Computed values

Q: What does r²SCAN give for Th2NAsO (P3m1)?
A: The total (electronic + ionic) dielectric constant is 25.0.

Q: What does r2SCAN+SOC give for Nb5Ti2 (R-3m)?
A: The mean density of states in a window of roughly ±0.2 eV centred on EF is 1.406 states/eV per atom.

Task: estimate the PET-OMat-S (machine-learned potential) result for ordered Mg0.5Cd0.5Te (Pmc21).
Answer: atomic volume 35.4 Å3/atom

Q: What does HISS give for Zn2Cd2MgO5 (R3m) ((10-10)-plane biaxial strain: -2%)?
A: The theoretical band-gap energy is 2.61 eV.

Q: What does GGA-PBEsol give for Sc4CB (P2/m)?
A: The lowest Γ-point phonon frequency excluding acoustic modes (imaginary reported as negative) is 151.0 cm-1.

Q: What does rMS-RPBEl give for GaKPH (P3m1)?
A: The effective mass of electrons is 0.16 mₑ.

Task: estimate the HLE16 result for SbTaO4 (I41/a).
Answer: effective mass of electrons 1.13 mₑ

Task: estimate the HSE result for Sn3Ge2Si (Imm2).
Answer: theoretical band-gap energy 0.35 eV

Q: What does N12 give for LaZnGa (Imm2)?
A: The mean density of states in a window of roughly ±0.2 eV centred on EF is 0.535 states/eV per atom.

Q: What does MS-PBEl give for In3AlNSb3 (Amm2)?
A: The atomic volume is 28.5 Å3/atom.

Q: What does r²SCAN give for CoMnLaP2 (I-4m2)?
A: The formation energy per atom is -0.96 eV atom⁻¹.

Task: estimate the r2SCAN+D3(BJ)-ATM result for GaAgGeSe4 (I-4) (+2.4% axial strain in the [100] direction).
Answer: energy relative to the unstrained structure 1.488 meV per atom and uniaxial stress σ (positive in tension) 0.802 GPa

Q: What does GGA-PBEsol give for LaAgSeTe (R-3m)?
A: The atomic volume is 28.2 Å3/atom.

Task: estimate the r²SCAN result for NbMo2Pt (P42/mmc).
Answer: atomic volume 16.0 Å3/atom

Task: estimate the LDA result for RbBrF2 (P63/mmc).
Answer: effective mass of electrons 0.98 mₑ

Task: estimate the r2SCAN+D4 result for MgCd3SeTe3 (R3m) (+3.6% shear strain between [11-20] and [0001]).
Answer: theoretical smallest direct gap 1.331 eV

Q: What does HSE give for AlCuTi2 (Pmmm) (remark: doubtful: it includes the strain energy of another functional's geometry)?
A: The formation energy per atom is -0.20 eV atom⁻¹.

Q: What does WC give for PdRh2Ti3 (P4/mmm)?
A: The magnetization M is 0.00 μ_B/atom.

Task: estimate the LDA result for ordered Sn0.5Ge0.25Si0.25 (Fmm2) ((100)-plane biaxial strain: -1%).
Answer: mean density of states in a window of roughly ±0.2 eV centred on EF 0.121 states/eV per atom

Task: estimate the r2SCAN+SOC result for Zn4SSeTe2 (Cm) (+1.5% axial strain in the [010] direction).
Answer: theoretical smallest direct gap 0.612 eV

Task: estimate the HSE03 result for MgNi (P4/mmm).
Answer: mean density of states in a window of roughly ±0.2 eV centred on EF 0.287 states/eV per atom

Task: estimate the HSE result for BiRuNb (F-43m).
Answer: atomic volume 20.2 Å3/atom

Task: estimate the r²SCAN result for AlInTiY (P4mm) (cell parameters taken from YScInAl).
Answer: magnetization M 0.27 μ_B/atom

Q: What does PET-OMat-S (machine-learned potential) give for molybdenum monophosphide (MoP) (P-6m2) ((11-20)-plane biaxial strain: -1.5%)?
A: The atomic volume is 14.2 Å3/atom.
In experiments on unstrained MoP (P-6m2), the volume is 14.35 Å³/atom (diffraction).